DFT results

Calculations on In$_5$Hf$_6$Sb(010) [Cmmm] (6.6 Å film) with DFT-PBEsol yield a calculated band gap of 0.0 eV.
With DFT-PBEsol, we obtain for Sr2PbO4-type cadmium stannate(010) (9.9 Å film) a calculated band gap of 0.7 eV.
With DFT (LDA), we obtain for CrMo [Cmmm] a calculated band gap of 0.0 eV.
With DFT-HSE06, we obtain for the (001) surface of Mg2Si [Pnma] (12.0 Å film) a calculated band gap of 0.0 eV. Measurements on bulk Mg2Si (cubic, Fm-3m) find a band gap of 0.77 eV.
With DFT-HSE06, we obtain for GaIn$_3$P$_4$ [I$\bar{4}$2m] a calculated band gap of 1.6 eV. As measured, In0.75Ga0.25P (P63mc) has a band gap of 1.6 eV (nanostructure, 10 K, photoluminescence assigned to band-to-band emission).
Calculations on C54 titanium disilicide with DFT-HSE06 yield a calculated band gap of 0.0 eV. As measured, it has a band gap of 0 eV (a metal, no gap).
With DFT-r2SCAN, we obtain for the (11-20) surface of MgHf2Ni4Al [P-3m1] (10.3 Å film) a calculated band gap of 0.0 eV.
Calculations on Sc$_5$GeS$_5$(100) [C2/m] (11.0 Å film) with r²SCAN+D3(BJ)-ATM yield a calculated band gap of 0.0 eV.
Calculations on Cu2ZrSSeTe(001) surface [C2/m, No. 12] (film 7.0 angstroms in thickness) with HSEsol yield a calculated band gap of 1.0 eV.
With DFT-PBEsol, we obtain for a (010) thin film of Ga$_2$Nb$_3$Ti (about 13 Å thick (on the ordered crystal's own axes)) a calculated band gap of 0.0 eV.
With optB86b-vdW, we obtain for a (111) thin film of WFr$_2$Br$_6$ (about 12 Å thick (on the ordered crystal's own axes)) a calculated band gap of 0.0 eV.
With DFT-HSE06, we obtain for Ga$_2$Ni$_4$La$_2$Ca(010) [C2/m] (8.3 Å film) a calculated band gap of 0.0 eV.